First-principles data

* PbCaHfSnO6 in F-43m: HSE06@PBE calculated band gap 4.89 eV
* RuCo3Si8 in R-3m: LDA calculated band gap 0.00 eV
* fluorite CdF2 in Fm-3m, +2.4% biaxial strain in the (111) plane, other dimensions held: HSE06@PBE calculated band gap 4.76 eV [expt.: unstrained CdF2 (Fm-3m): band gap 8.0 eV (approximate value)]
* HfTiO4 in P-4m2, on the lattice of HfZrO4: GW (G0W0@PBE) calculated band gap 3.50 eV [expt.: HfTiO4 (orthorhombic, Pbcn): optical gap 3.42 eV (film, annealed, indirect allowed transition, XPS Hf:Ti 0.38:0.62, optical absorption)]
* rutile-type SiO2, external pressure of 9 GPa: PBE+D3(BJ) calculated band gap 5.80 eV [expt.: SiO2 (P42/mnm) at ambient pressure: optical gap 8.75 eV (single crystal, 290 K, optical absorption threshold)]
* Be4Se3S in P-43m: PBEsol0 calculated band gap 4.06 eV
* InGa2AlO6 in R3, +1% biaxial strain in the (0001) plane: HSE06@PBE calculated band gap 3.84 eV
* layered α-LiAlO2, (0001)-plane biaxial strain: +2.4%: GW (G0W0@PBEsol) calculated band gap 8.49 eV
* rhombohedral perovskite BiAlO3: revPBE calculated band gap 2.94 eV
* MgCd2Zn3Se6 in P31m: HSE06@PBE calculated band gap 2.18 eV
* K2Li2Ta3NbO12 in R3: PBE calculated band gap 2.78 eV
* AlBN2 in Amm2, external pressure of 2 GPa: r2SCAN0 calculated band gap 4.45 eV
* Sn3Si3C4Ge2 in Cm, (001)-plane biaxial strain: +2%: PBE calculated band gap 0.00 eV
* TaVO4 in Pmn21, same cell size and shape as TaNbO4: LDA calculated band gap 0.00 eV
* Cd2V2O7 in C2/m: HSE06 calculated band gap 3.94 eV
* Pt4Se3S3Te2, sheet: HSEsol calculated band gap 0.57 eV
* ZrSiO4 in P21/c: mBJ calculated band gap 3.74 eV [expt.: ZrSiO4 (phase not stated): band gap 6.5 eV (approximate)]
* BiSbSe2Te in R3m: LDA (VWN) calculated band gap 0.27 eV [expt.: BiSbSe2Te (alloy, R-3m): band gap 0.16 eV (300 K, onset of infrared transmittance)]
* PbCdSnH2 in P3m1: HSEsol calculated band gap 0.00 eV
* Cs3TaO8 in I-42m, same cell size and shape as Rb3TaO8: HSE06@PBE calculated band gap 5.61 eV
* Hf2ZrTiO8 in P-4m2, (001)-plane biaxial strain: +1.6%: PBE0 calculated band gap 4.40 eV
* Ag2Cd in I4/mmm, +0.75% biaxial strain in the (001) plane: PBEsol calculated band gap 0.00 eV
* Sc2GaN3 in P-3m1: LDA calculated band gap 0.68 eV
* InGa4ScN6 in Cm: revPBE calculated band gap 1.79 eV
* SnGeSi6 in P1: PBE0@PBE calculated band gap 1.44 eV
* TiTaNb5N7 in I4mm, external pressure of 8 GPa: PBEsol calculated band gap 0.00 eV
* TaMoSeTe3, sheet, in-plane uniaxial ε = +1%, ⊥ shortest lattice translation: PBEsol calculated band gap 0.00 eV
* SnF4 in I4/mmm: HSEsol calculated band gap 5.09 eV
* Ba2CaMoO6 in Fm-3m: HSE06@PBE calculated band gap 3.95 eV
* Al2NP in R3m, strained +3.38% in shear between [0001] and [1-100]: PBE+D3(BJ) calculated band gap 0.00 eV
* CaTiO3 in Amm2: GW (G0W0@PBE) calculated band gap 3.99 eV [expt.: CaTiO3 (Pnma): band gap 3.4 eV (n-type)]
* Sn2SSe, sheet: HSE06 (remark: doubtful: the k-points may have missed a band edge, or a crossing of bands) calculated band gap 1.56 eV